K2CuNbS4 (Fddd): theory against experiment

Volume: experiment: 26.50 Å³/atom (diffraction) | calculated: LAK 26.69 Å³/atom; rVV10 25.91 Å³/atom; DFT-LDA 23.77 Å³/atom; vdW-DF-cx 25.53 Å³/atom; DFT (PBE) 27.5 Å³/atom; vdW-DF2 27.95 Å³/atom; r2SCAN-L 26.13 Å³/atom; PBE0 27.2 Å³/atom; r2SCAN0 26.57 Å³/atom; AM05 26.75 Å³/atom; r2SCAN meta-GGA 26.53 Å³/atom; HSE06 hybrid DFT 27.26 Å³/atom; MS2 26.53 Å³/atom; DFT (PBEsol) 25.49 Å³/atom